| formula | symmetry | expt. | functional | remark | result |
|---|---|---|---|---|---|
| KCaBe2(BO3)2F | P-31c, no. 163 | - | HSE06 | - | electronic dielectric constant 2.51; refractive index n 1.58; optical anisotropy Δn 0.074; normal-incidence reflectivity from ε_∞ 0.051; electronic polarizability α_e 11.2 Å³ per formula unit |
| BiMgO2F | P4mm, no. 99 | - | HSE06 | - | electronic dielectric constant 3.64; refractive index n 1.91; optical anisotropy Δn 0.270; normal-incidence reflectivity from ε_∞ 0.098; electronic polarizability α_e 7.95 Å³ per formula unit |
| calcium indium aluminum oxide (Ca2InAlO5) | Cmc21, no. 36 | - | HSE06 | - | electronic dielectric constant 3.46; refractive index n 1.86; optical anisotropy Δn 0.057; normal-incidence reflectivity from ε_∞ 0.091; electronic polarizability α_e 11.7 Å³ per formula unit |
| alpha-trimagnesium dinitride | - | Mg3N2 (Ia-3): refractive index = 2.3 (film, at 886 nm, spectroscopic ellipsometry) | r²SCAN | - | electronic dielectric constant 4.88; ionic dielectric constant 4.85; refractive index n 2.21; optical anisotropy Δn 0.000; normal-incidence reflectivity from ε_∞ 0.142; electronic polarizability α_e 8.25 Å³ per formula unit |
| BaSnGe3O9 | P-6c2, no. 188 | - | r²SCAN | - | electronic dielectric constant 3.03; ionic dielectric constant 5.80; refractive index n 1.74; optical anisotropy Δn 0.005; normal-incidence reflectivity from ε_∞ 0.073; electronic polarizability α_e 20.6 Å³ per formula unit |
| cesium arsenide (Cs2As3) | Fmmm, no. 69 | - | r2SCAN and r2SCAN+rVV10 | has imaginary modes | electronic dielectric constant 5.07; refractive index n 2.25; optical anisotropy Δn 0.265; normal-incidence reflectivity from ε_∞ 0.148; electronic polarizability α_e 26.7 Å³ per formula unit; maximum polar-mode LO frequency ω_LO 283 cm⁻¹ |
| SrAsF5 | Pbcm | - | HSE06 | - | electronic dielectric constant 2.35; refractive index n 1.53; optical anisotropy Δn 0.065; normal-incidence reflectivity from ε_∞ 0.044; electronic polarizability α_e 7.69 Å³ per formula unit |
| strontium calcium tin selenide (Sr2CaSnSe4) | P2/m, no. 10 | - | r2SCAN and r2SCAN+rVV10 | - | electronic dielectric constant 6.46; ionic dielectric constant 16.0; refractive index n 2.54; optical anisotropy Δn 0.103; normal-incidence reflectivity from ε_∞ 0.189; electronic polarizability α_e 35.2 Å³ per formula unit |
| calcium cobalt fluoride (CaCoF5) | C2/c, no. 15 | - | r2SCAN+U and HSE06 | - | electronic dielectric constant 2.26; ionic dielectric constant 4.60; refractive index n 1.50; optical anisotropy Δn 0.059; normal-incidence reflectivity from ε_∞ 0.040; electronic polarizability α_e 7.03 Å³ per formula unit |
| CaSnTeO6 | P-31c | - | r²SCAN | - | electronic dielectric constant 3.35; ionic dielectric constant 5.64; refractive index n 1.83; optical anisotropy Δn 0.173; normal-incidence reflectivity from ε_∞ 0.086; electronic polarizability α_e 12.7 Å³ per formula unit |
| RbLu(SO4)2 | P2/c, no. 13 | - | HSE06 | - | electronic dielectric constant 2.51; refractive index n 1.58; optical anisotropy Δn 0.068; normal-incidence reflectivity from ε_∞ 0.051; electronic polarizability α_e 13.5 Å³ per formula unit |
| tungsten molybdenum selenide (W2MoSe6) | P-6m2, no. 187 | - | HSE06 | - | electronic dielectric constant 11.2; refractive index n 3.34; optical anisotropy Δn 1.426; normal-incidence reflectivity from ε_∞ 0.291; electronic polarizability α_e 35.3 Å³ per formula unit |
| potassium copper carbide (KCuC2) | P42/mmc, no. 131 | - | HSE06 | - | electronic dielectric constant 3.24; refractive index n 1.80; optical anisotropy Δn 0.255; normal-incidence reflectivity from ε_∞ 0.082; electronic polarizability α_e 9.18 Å³ per formula unit |
| barium copper oxide (Ba4Cu2O7) | P21/c, no. 14 | - | HSE06 | - | electronic dielectric constant 5.00; refractive index n 2.24; optical anisotropy Δn 0.075; normal-incidence reflectivity from ε_∞ 0.146; electronic polarizability α_e 28.5 Å³ per formula unit |
| zinc indium aluminum fluoride (ZnInAlF6) | Imma, no. 74 | - | HSE06 | - | electronic dielectric constant 2.51; refractive index n 1.58; optical anisotropy Δn 0.046; normal-incidence reflectivity from ε_∞ 0.051; electronic polarizability α_e 10.1 Å³ per formula unit |
| InSn(BF4)F2 | C2, no. 5 | - | HSE06 | - | electronic dielectric constant 2.47; refractive index n 1.57; optical anisotropy Δn 0.061; normal-incidence reflectivity from ε_∞ 0.049; electronic polarizability α_e 13.6 Å³ per formula unit |
| calcium aluminum nitride (Ca6AlN5) | P63/mcm, no. 193 | - | r²SCAN | - | electronic dielectric constant 5.01; ionic dielectric constant 8.61; refractive index n 2.24; optical anisotropy Δn 0.063; normal-incidence reflectivity from ε_∞ 0.146; electronic polarizability α_e 28.3 Å³ per formula unit |
| magnesium nickel oxide (Mg6NiO8) | Fm-3m, no. 225 | - | HSE06 | - | electronic dielectric constant 3.53; refractive index n 1.88; optical anisotropy Δn 0.000; normal-incidence reflectivity from ε_∞ 0.093; electronic polarizability α_e 15.8 Å³ per formula unit |
| CuBr2 | C2/m | - | HSE06 | - | electronic dielectric constant 4.80; refractive index n 2.19; optical anisotropy Δn 0.758; normal-incidence reflectivity from ε_∞ 0.139; electronic polarizability α_e 10.0 Å³ per formula unit |
| AgAsF6 | P-31c | - | HSE06 | - | electronic dielectric constant 2.12; refractive index n 1.46; optical anisotropy Δn 0.017; normal-incidence reflectivity from ε_∞ 0.035; electronic polarizability α_e 7.30 Å³ per formula unit |
| SrZrGeO5 | C2/c, no. 15 | - | r²SCAN | - | electronic dielectric constant 3.60; ionic dielectric constant 14.9; refractive index n 1.90; optical anisotropy Δn 0.085; normal-incidence reflectivity from ε_∞ 0.096; electronic polarizability α_e 12.5 Å³ per formula unit |
| lanthanum molybdenum oxide (La3MoO6) | R-3, no. 148 | - | r2SCAN+U and HSE06 | - | electronic dielectric constant 4.16; ionic dielectric constant 10.8; refractive index n 2.04; optical anisotropy Δn 0.040; normal-incidence reflectivity from ε_∞ 0.117; electronic polarizability α_e 20.2 Å³ per formula unit |
| Ag2In2TeSe3 | C2, no. 5 | - | r2SCAN and r2SCAN+rVV10 | - | electronic dielectric constant 8.81; ionic dielectric constant 2.86; refractive index n 2.97; optical anisotropy Δn 0.057; normal-incidence reflectivity from ε_∞ 0.246; electronic polarizability α_e 40.0 Å³ per formula unit |
| BiCrTeO6 | P-31c | - | r2SCAN+U and HSE06 | - | electronic dielectric constant 4.73; ionic dielectric constant 17.3; refractive index n 2.18; optical anisotropy Δn 0.051; normal-incidence reflectivity from ε_∞ 0.137; electronic polarizability α_e 15.3 Å³ per formula unit |